DFT results

Compound	Space group	measured	Functional	V/N [Å³ per atom]
hexagonal LiSm$_{3}$SiSe$_{3}$S$_{4}$	P6$_{3}$, hexagonal	-	HSE06	22.0
SmPd4Ag4	I4/mmm	-	r²SCAN	17.2
cubic MgCoMo$_{4}$O$_{8}$	F$\bar{4}$3m, cubic	-	r²SCAN	11.1
orthorhombic Sc$_{3}$ZrN$_{4}$	Cmmm, orthorhombic	-	r²SCAN	11.6
Al2Sn3F12	P-3m1	-	r²SCAN	13.6
monoclinic AgP$_{2}$	C2/c, monoclinic	AgP2 (P21/c): volume = 18.76 Å³/atom (diffraction)	r²SCAN	19.9
orthorhombic TeO$_{2}$	Pbcn, orthorhombic	TeO2 (P41212): volume = 14.66 Å³/atom (diffraction)	HSE06	16.8
monoclinic Ga$_{3}$Rh$_{5}$O$_{12}$	C2/c, monoclinic	-	r²SCAN	11.0